DFT results

HSE06 hybrid DFT gives orthorhombic La₂SnO (Cmcm, No. 63) a calculated E_gap of 0.00 eV. r²SCAN+rVV10 predicts that rhombohedral ordered SrSe₀.₅S₀.₅ (R3̄m, No. 166) has a ρ of 4.13 g/cc, an energy relative to competing phases of 6 meV per atom and a cohesive energy per atom of 4.85 eV/atom. r2SCAN meta-GGA gives interstitial F (Fᵢ) in tetragonal Co₄Ni₁₅Ge (P4/mmm, No. 123) a binding energy of a single interstitial F atom of -0.66 eV, a volume occupied by a single inserted F atom of 14.4 Å3 and a difference in total cell magnetic moment (with minus without one interstitial F atom) of 0.28 μB. r2SCAN meta-GGA gives the tetragonal Zr₄PdGa(211) surface (I422, No. 97) a surface energy γ of 1.69 J/m^2. r2SCAN meta-GGA predicts that the monoclinic Hf₂Ni₆Pt(021) surface (C2/m, No. 12) (without spin polarization) has a work function of 4.19 eV. r²SCAN+rVV10 gives orthorhombic MgB₂C₂ (Pnnm, No. 58) a V/N of 9.1 Å3/atom. r2SCAN meta-GGA gives η-Mo₄Co₂C a formation energy from the elements of -0.01 eV/atom. r2SCAN meta-GGA gives the (113) surface of Pt5PbSi (P4/mmm) a surface energy γ of 1.45 J/m^2. r2SCAN meta-GGA gives NbMo (Cmmm) a calculated E_gap of 0.00 eV. r²SCAN+rVV10 gives the monoclinic HgAu₂GeTe₃S(010) surface (Cm, No. 8) a surface energy γ of 0.33 J/m^2. HSE06+D3 predicts that monoclinic Al₄(P₂S₆)₃ (C2, No. 5) has a calculated E_gap of 3.16 eV. r²SCAN+rVV10 predicts that hexagonal ZnTe (zinc telluride) (P6₄22, No. 181) has a G of 31 GPa and a modulus of elasticity in tension of 80 GPa. In experiments on ZnTe (F-43m), the shear modulus is 23.4 GPa and the Young's modulus is 61 GPa (literature aggregate value). r2SCAN meta-GGA predicts that the orthorhombic HfZrN(103) surface (Pmn2₁, No. 31) has a surface energy γ of 2.40 J/m^2. r2SCAN meta-GGA gives orthorhombic BaCdO₂ (Pnma, No. 62) a r2SCAN-calculated ε_inf of 4.65. r2SCAN meta-GGA gives orthorhombic CaPb₃Se₄ (Cmmm, No. 65) a m*_DOS,e of 0.25 mₑ, a m*_DOS,h of 0.17 mₑ, a closest approach in energy of the next band to the lowest conduction band in the vicinity of the CBM of 0.22 eV, an effective electron mass mn* in the direction of lowest mass of 0.13 mₑ, an electron effective mass in the heaviest direction of 0.57 mₑ and an abs(Ec↑ − Ec↓) of 0.00 eV. DD-RSH-CAM with spin-orbit coupling gives monoclinic CdZn₂S₃ (Cc, No. 9) a calculated E_gap of 3.44 eV. r2SCAN meta-GGA predicts that the monoclinic Zn₁₆HfTi₇O₃₂(001) surface (C2/m, No. 12) has a surface energy γ of 1.16 J/m^2. HSE06 hybrid DFT predicts that Ag16Cu8PtO4(PO4)7 (P1) has a calculated E_gap of 0.84 eV. r2SCAN meta-GGA gives orthorhombic Cu₅As₂ (Ibam, No. 72) a ρ of 8.26 g/cc, an energy relative to competing phases of 52 meV per atom, a cohesive energy per atom of 3.55 eV/atom and an electronic DOS g(EF) of 0.30 per eV per atom. In experiments on Cu5As2 (koutekite), the density is 8.437 g/cm³ (from X-ray cell). r2SCAN meta-GGA predicts that monoclinic Sc₅S₇ (C2/m, No. 12) has a formation energy from the elements of -2.16 eV/atom. G0W0@r²SCAN predicts that tetragonal KZn₄As₂P (P4/mmm, No. 123) has a calculated Eg^QP (G₀W₀) of 0.81 eV. r²SCANh predicts that tetragonal Be₁₅SnSi₁₆As₃₂ (I4̄, No. 82) has a ρ of 4.21 g/cc and an energy relative to competing phases of 45 meV per atom. r2SCAN meta-GGA predicts that orthorhombic AlSbO₄ (aluminum antimonate) (Pbcn, No. 60) has a formation energy from the elements of -2.30 eV/atom. r2SCAN meta-GGA predicts that the tetragonal AcSnO(101) surface (P4/nmm, No. 129) has a work function of 3.10 eV.